First-principles data

VTiCN (I4$_{1}$md) by mBEEF => atomic volume 9.2 A^3/atom
SnGeSSe3 (Pm) by r2SCAN+D3(BJ) => atomic volume 23.8 A^3/atom
SrCaCdGa (F-43m) by r2SCAN => atomic volume 28.5 A^3/atom
Cs$_{3}$RbAu$_{2}$Sb$_{2}$ (Pm) by MACE-MPA-0 (machine-learned potential) => atomic volume 42.2 A^3/atom
AgInSeTe (R3m) by vdW-DF-C09 => atomic volume 30.9 A^3/atom
Mg$_{2}$SeI$_{2}$ (P-3m1) by rev-vdW-DF2 => atomic volume 28.3 A^3/atom
TaIr (Cmcm) by PET-OMat-S (machine-learned potential) => atomic volume 16.6 A^3/atom [experimental value: TaIr (Pmma): volume 15.47 Å³/atom (diffraction)]
MgZn$_{2}$S$_{3}$ (P3m1), under 2 GPa pressure by r2SCAN-L => atomic volume 20.0 A^3/atom
Co2Al2Si (P-3m1), -1% uniaxial strain along [0001] by LDA => atomic volume 12.3 A^3/atom
MgMnO$_{2}$ (P4/mmm) by r2SCAN+rVV10 (remark: not the ground state) => atomic volume 10.2 A^3/atom
Hf$_{2}$GaN (P6$_{3}$/mmc), +1.5% uniaxial strain parallel to [1-100] by GAM => atomic volume 15.7 A^3/atom
In2AlP2As (I-4m2), -1.6% biaxial strain in the (001) plane by LDA => atomic volume 23.8 A^3/atom
zinc-blende tin monocarbide by PBEsol => atomic volume 15.9 A^3/atom
MgCuZn (I4mm) by SCAN+rVV10 => atomic volume 14.4 A^3/atom
LaPdP (F-43m) by r2SCAN => atomic volume 22.9 A^3/atom
Ga2Se2Te (I41md), +0.5% uniaxial strain along [001] by HSE06 => atomic volume 29.6 A^3/atom [experimental value: unstrained Ga2Se2Te (I41md): volume 28.26 Å³/atom (diffraction)]